Calculated properties

rMS-RPBEl gives N substituting for C (next to 6 V) in VTaCSi (P-3m1) (1 in 8) an electronic density of states near the Fermi level (within about 0.4 eV) of 0.455 states/eV per atom. r2SCAN+SOC predicts that Ca2Pd2Bi (C2/c) has an electronic density of states near the Fermi level (within about 0.2 eV) of 0.405 states/eV per atom. r²SCAN predicts that a neutral gold-on-zinc antisite defect in Y4Au3Zn (P4/mmm) (32 atoms/cell) has an electronic density of states near the Fermi level (within about 0.4 eV) of 0.592 states/eV per atom. vdW-DF2 predicts that the (10-10) face of NiSn (P63/mmc) (d_slab = 13.6 Å) has a vacuum work function of 4.19 eV. HSE gives the (001) face of Ag4SiO4 (P42/n) (d_slab = 7.0 Å) a theoretical lowest direct band-gap energy E_dir of 1.397 eV. rev-vdW-DF2 gives carbon replacing sulfur in tungstenite (WS2) (P63/mmc) (substitution level 1/16) an energy of substitution of 3.80 eV. HSEsol predicts that a neutral Se vacancy (next to 2 Mn and 1 Sn) in MnSnSe4 (C2/m) (36-atom cell) has a net spin magnetization integrated over the cell of 19.92 μ_B and a largest atomic spin magnetic moment of 4.048 μ_B. DSH predicts that titanium replacing antimony in RhSbO4 (P21/c) (25% Ti-doped) (remark: doubtful) has a theoretical max. energy gap near EF of 1.071 eV. DFT-LDA predicts that a neutral sulfur-on-tin antisite defect (site 2 of 2) in Nb2Sn2S7Se (P3m1) (36-atom supercell, referenced to the pure elements) (remark: doubtful: it includes the strain energy of another functional's geometry) has a defect formation energy of 2.28 eV. r²SCAN predicts that a neutral vacant nitrogen site in ScHfN2 (P63/mmc) (32 atoms/cell) has an electronic density of states near the Fermi level (within about 0.4 eV) of 0.282 states/eV per atom. DFT-LDA gives tin replacing iodine (site 3 of 4) in BaPdI4O12 (P1) (12.5% Sn-doped) a theoretical max. energy gap near EF of 1.470 eV and a theoretical energy gap between occupied and unoccupied states of 0.000 eV. Experiment gives undoped BaPdI4O12 (P1) a band gap of 1.97 eV (UV-vis diffuse reflectance). HSE predicts that the (001) surface of CaMgTaN3 (P21/m) (7.7 Å film) has a mean nearest-neighbour distance of 2.099 Å, a film thickness t from the outermost nuclear positions of 6.970 Å and a shortest nearest-neighbor distance of 1.931 Å. rev-vdW-DF2 predicts that Ti2CF2 (P-3m1) has a mean atomic volume of 11.3 A^3/atom. SG4 predicts that the (010) surface of Cs2PbZn2S4 (C2/m) (8.1 Å film) has a VBM depth below vacuum of 4.03 eV. optB88-vdW predicts that bromine replacing nitrogen in WC-type MoN (P-6m2) (12.5% Br-doped) has an electronic density of states near the Fermi level (within about 0.4 eV) of 0.430 states/eV per atom. r²SCAN gives Nowotny–Juza LiZnAs a lattice parameter a of 5.905 Å. In the lab, it shows a = 5.924 Å (fluorite). GGA-PBEsol gives scandium replacing vanadium in A15 V3Au (substitution level 1/24) an energy of substitution of -0.13 eV. r²SCAN predicts that Cs2Rb2Na8As3P (Fmm2) has a mean atomic volume of 32.3 A^3/atom. r²SCAN gives KHBr2 (I4/mcm) a VRH shear modulus G of 7.87 GPa, a modulus of elasticity (Hill average) of 19.88 GPa, a second-order elastic constant C11 of 28.77 GPa, a second-order elastic constant C12 of 14.19 GPa, a second-order elastic constant C13 of 7.17 GPa and a second-order elastic constant C33 of 17.88 GPa. GGA-PBEsol predicts that Pd4Ge4SeS3 (P1) has a mean atomic volume of 17.2 A^3/atom. BEEF-vdW predicts that Si4SeS (P-1) (remark: doubtful: the gap is so narrow that the bands may be inverted) has a hole effective mass mh* harmonically averaged over directions of 0.341 m_0. HSE gives the (100) surface of CaB2C2 (I4/mcm) (10.7 Å film) a theoretical lowest direct band-gap energy E_dir of 2.262 eV. GGA-PBEsol gives a (110) film of Zr3Ti2Zn (about 9 Å thick, with Hf for the outermost Ti) (remark: doubtful) an electronic density of states near the Fermi level (within about 0.2 eV) of 1.335 states/eV per atom. AM05 gives the (010) face of Ca3Cu4Si2 (C2/m) (d_slab = 8.0 Å) a vacuum work function of 3.23 eV.